Calculated properties

formula & symmetry & case & method & result & measured \\
\hline
LiNb2O5 & P2/m, no. 10 & - & DFT (PBEsol) & cell volume per atom 12 Å³ per atom & - \\
zinc-blende ZnS & F-43m, no. 216 & - & MACE-MPA-0 (machine-learned potential) & cell volume per atom 20 Å³ per atom & volume 19.84 Å³/atom (diffraction) \\
Bi2Sb2S3Te3 & - & P(S) (next to 3 Sb) in a sheet, 1 in every 6 substituted & HSE06 hybrid DFT & calculated width of the largest electronic gap close to EF 0.894 eV; calculated energy separation between the highest filled and lowest empty states 0.000 eV & - \\
CdHgZnTe3 & P3m1, no. 156 & - & MACE-MPA-0 (machine-learned potential) & cell volume per atom 35 Å³ per atom & - \\
NbWC & P3m1, no. 156 & - & DFT (PBE) & density of states within about 0.2 eV of the Fermi energy 0.357 states/eV per atom; Fermi velocity averaged over the Fermi surface 6.379 10⁵ m/s & - \\
KFe2As2 & I4/mmm, no. 139 & - & DFT (PBEsol) & density of states within about 0.4 eV of the Fermi energy 0.786 states/eV per atom; spin polarization near the Fermi level -54.67 %; maximum spin magnetic moment on a single atom 0.813 Bohr magnetons & - \\
PbSiO3 & Cm, no. 8 & - & DFT-LDA & ρ 6.802 g cm⁻³; average nearest-neighbor distance 1.818 angstrom; lattice parameter along the a axis 14.13 angstrom; unit-cell edge length b 2.810 angstrom; lattice constant c 7.052 angstrom; β (conventional cell) 98.88 deg & PbSiO3 (phase not stated): density 6.49 g/cm³ (given as specific gravity) \\
CaNi2As2 & I4/mmm & (100) surface, 6.2 Å film & DFT-LDA & E_vac − EF 4.0 eV & - \\